First-principles data

[HSE06] In2Se (diindium selenide) (Cmcm, orthorhombic): electronic density of states near the Fermi level (within about 0.2 eV) = 0.193 states/eV per atom
[PBEsol] Al2BaGe2 (I4/mmm, tetragonal), gallium dopant on a germanium site, 1 in 10: substitution energy = 0.27 eV
[r2SCAN+rVV10] (010)-oriented Cr3V4 surface (Cm, monoclinic), 5.8 Å film: work function φ = 4.14 eV
[HSE06] In4NP3 (Pmm2, orthorhombic), neutral antisite phosphorus on the nitrogen sublattice, 32-atom cell: computed widest band gap in the vicinity of the Fermi level = 0.586 eV, computed HOMO-LUMO gap = 0.586 eV
[PBEsol+DMFT] (110)-oriented Fe2InTi surface (P4/mmm, tetragonal), 6.4 Å film: max. long-lived d moment (PM state) = 1.267 Bohr magnetons, highest instantaneous on-site magnetic moment of the d electrons = 2.096 Bohr magnetons, quasiparticle mass enhancement = 2.297
[HSEsol] V5Cr4 (I4/mmm): electronic density of states near the Fermi level (within about 0.2 eV) = 0.695 states/eV per atom
[HSE06] MgSe5Te2Zn6 (R3m, rhombohedral), neutral vacancy on the selenium sublattice (site 4 of 5), 42-atom cell: mean radial shift ⟨Δr⟩ of the defect's first neighbours (negative if inward) = -0.019 angstrom, largest displacement of a host atom = 0.850 angstrom
[TM] ThTlAuSeS2 (Cmcm): strong-absorption edge at α = 10 × 10⁴ cm⁻¹ = 2.224 eV, reflectivity R(λ = 589 nm) = 34.96 %, index of refraction n for 589 nm light = 3.876, optical extinction coefficient at a wavelength of 589 nm = 0.247, index of refraction n for 193 nm light = 1.877, optical extinction coefficient at a wavelength of 193 nm = 1.711
[HSE12s] InPd2RhSc4 (R-3m, rhombohedral): electronic density of states near the Fermi level (within about 0.4 eV) = 0.436 states/eV per atom
[HSE06] WP2 (tungsten diphosphide) (C2/m, monoclinic), chlorine dopant on a phosphorus site (8-fold site), 12.5% Cl: electronic density of states near the Fermi level (within about 0.4 eV) = 0.178 states/eV per atom
[r²SCAN] (100)-oriented Fe2NiW surface (I-4m2, tetragonal), 3.6 Å film: electronic density of states near the Fermi level (within about 0.2 eV) = 0.800 states/eV per atom, near-E_F spin polarization = -38.03 %, largest local spin magnetic moment μ_spin = 3.110 Bohr magnetons
[r²SCAN] CdPb2Se3 (P-3m1, trigonal): hole effective mass (harmonic mean over directions) = 0.385 m_e
[HSE06] Ag6CaIn6 (C2/m, monoclinic), neutral carbon at an interstitial site, 26-atom cell, from the pure elements (remark: doubtful: it includes the strain energy of another functional's geometry): E_f = 3.81 eV
[optB86b-vdW] (001)-oriented rock-salt zirconium(III) nitride surface (Fm-3m, cubic), 9.1 Å film: computed VBM–CBM gap = 0.00 eV [observed: bulk ZrN (Fm-3m): band gap 0 eV (a metal, no gap)]
[HSE06] (010)-oriented Au4GeZn surface (Fddd, orthorhombic), 8.9 Å film: electronic density of states near the Fermi level (within about 0.2 eV) = 0.321 states/eV per atom
[HSE06+D3(BJ)] Se4SnTa (C2/m, monoclinic), two-dimensional crystal, 2 layers (remark: doubtful): work function φ = 5.32 eV